| Formula | Space group | System | Method | Remark | Result | measured |
|---|---|---|---|---|---|---|
| Na2TaNbO6 | P4/m, #83 | - | DFT (PBE) | - | stiffness matrix element C33 434.8 GPa; stiffness matrix element C44 83.73 GPa; Hill-averaged Poisson ratio 0.186; longitudinal acoustic velocity (polycrystalline average) 7.008 km s⁻¹; speed of sound (shear waves, polycrystal) 4.352 km s⁻¹; Debye temperature Θ_D from the average sound velocity 619.8 K | - |
| InAgO | P4/mmm, #123 | - | SevenNet-l3i5 (machine-learned potential) | without LO-TO splitting | ω_max(Γ) 218 cm⁻¹ | - |
| Ni4GeSi3 | Pm, #6 | - | PET-OMat-S (machine-learned potential) | - | mean atomic volume 12.5 A^3/atom | - |
| Au3Ge | Fm-3m, #225 | under 15 GPa | DFT (LDA) | - | N(E) within ~0.2 eV of E_F 0.159 states/eV per atom; ⟨v_F⟩ 13.23 10⁵ m/s | - |
| SnSi3O8 | Pmm2, #25 | - | DFT (PBEsol) | - | electron band mass 0.33 m0 | - |
| In2PAs | R-3m, #166 | - | MACE-MPA-0 (machine-learned potential) | - | mean atomic volume 22.2 A^3/atom | - |
| WSi | P-6m2, #187 | - | PET-OMat-S (machine-learned potential) | - | mean atomic volume 14.9 A^3/atom | - |
| ZnSiN2 | R3m | - | DFT (PBEsol) | without LO-TO splitting | ω_max(Γ) 1003 cm⁻¹ | - |
| BaDyFe4O7 | P21 | - | DFT (r2SCAN) | 4f levels left out | theoretical E_g sampled on the k-grid (possibly larger than the full-zone gap, set to 0 when less than 0.1 eV) 0.13 eV | - |
| CoCu | P4/nmm | - | EAM (force field) | - | K_0 136 GPa | - |
| In2Al2P3As | Amm2, #38 | - | DFT (PBEsol) | - | harmonic mean of the directional hole effective masses 0.212 m0 | - |
| CsYO2 | P63/mmc, #194 | under 6 GPa | SevenNet-l3i5 (machine-learned potential) | - | mean atomic volume 17.8 A^3/atom | - |
| ZrWO4 | Pc, #7 | - | PET-OMat-S (machine-learned potential) | - | VRH shear modulus G 94.41 GPa; modulus of elasticity (Hill average) 246.9 GPa; Hill-averaged Poisson ratio 0.308; longitudinal acoustic velocity (polycrystalline average) 6.548 km s⁻¹; speed of sound (shear waves, polycrystal) 3.451 km s⁻¹; Debye temperature Θ_D from the average sound velocity 504.0 K | - |
| TiYO3 | P3m1, #156 | - | SevenNet-0 (machine-learned potential) | doubtful: it relaxed to a cell whose proportions differ from the given one's by over 8% | stiffness matrix element C11 175.9 GPa; stiffness matrix element C12 152.9 GPa; stiffness matrix element C13 67.38 GPa; stiffness matrix element C33 103.3 GPa; stiffness matrix element C44 34.44 GPa | - |
| NiAuSn8 | C222, #21 | - | DFT (r2SCAN) | - | mean atomic volume 24.1 A^3/atom | - |
| cesium dichloroiodate | R-3m, #166 | - | PBEsol+D3(BJ) | - | theoretical direct gap E_g,dir 2.375 eV | - |
| HfZrN2 | Pmmn, #59 | biaxial ε_∥ = +1%, (001) plane | SCAN | doubtful | N(E) within ~0.2 eV of E_F 0.264 states/eV per atom | - |
| CsInCl4 | R-3m, #166 | - | DFT (PBEsol) | - | heat of formation -1.30 eV atom⁻¹ | - |
| rock-salt rubidium bromide | - | - | GW (G0W0 from PBE) | - | theoretical E_g 6.63 eV | band gap = 7.2 eV |
| MoCrS4 | P-6m2, #187 | biaxial ε_∥ = +1.2%, (0001) plane | DFT (LDA) | without LO-TO splitting | ω_max(Γ) 499 cm⁻¹ | - |
| YInSiMoS8 | I-4m2, #119 | - | DFT (LDA) | doubtful: it includes the strain energy of another functional's geometry | heat of formation -0.74 eV atom⁻¹ | - |
| Al5P2As3 | R3m, #160 | - | PBE+D3 | - | harmonic mean of the directional hole effective masses 0.286 m0; VRH shear modulus G 43.00 GPa; modulus of elasticity (Hill average) 108.5 GPa; stiffness matrix element C11 141.2 GPa; stiffness matrix element C12 47.22 GPa | - |
| body-centered cubic elemental magnesium | - | - | PET-MAD-S 1.6 (machine-learned potential) | - | VRH shear modulus G 16.66 GPa; modulus of elasticity (Hill average) 43.51 GPa | Mg (P63/mmc): Young's modulus = 45 GPa (soft); Mg (hcp, P63/mmc): shear modulus = 17 GPa |
| KNi2Se2 | I4/mmm, #139 | +2.4% biaxial (001) strain at constant perpendicular cell length | LAK | - | N(E) within ~0.2 eV of E_F 1.096 states/eV per atom | - |
| BNT | P4mm, #99 | - | DFT (r2SCAN) | doubtful | harmonic mean of the directional hole effective masses 1.508 m0 | - |
| CoNiSi | F-43m | - | MACE-MPA-0 (machine-learned potential) | - | heat of formation -0.04 eV atom⁻¹ | - |
| Mg2Cd2S3Se | Cmmm | +2% biaxial strain in the (010) plane, other dimensions held | PBEsol+D3(BJ) | - | lowest Γ-point phonon frequency excluding acoustic modes (imaginary reported as negative) -75.69 cm⁻¹ | - |
| CdZnSnO4 | Pmma, #51 | - | DFT (PBEsol) | - | length of lattice vector a 6.168 Å; b lattice parameter 3.268 Å; unit-cell parameter c 8.950 Å; theoretical density 6.636 g/cm³; average nearest-neighbor distance ⟨d_NN⟩ 2.033 Å; smallest first-neighbour distance of tin 1.984 Å | - |
| perovskite BaZrS3 | Pnma | +3% biaxial strain in the (010) plane, other dimensions held | DFT (PBEsol) | - | avg. in-plane stress (+ = tension) 4.687 GPa | - |
| W2MoS3Se3 | Cm, #8 | biaxial ε_∥ = +0.75%, (001) plane | optB88-vdW | - | theoretical direct gap E_g,dir 1.446 eV | - |
| Gd2AgGe3 | Fmmm, #69 | - | PBE+U | - | magnetic moment 0.00 μ_B/atom | - |
| Hf2S2SeTe | P3m1 | - | rev-vdW-DF2 | - | mean atomic volume 24.5 A^3/atom | - |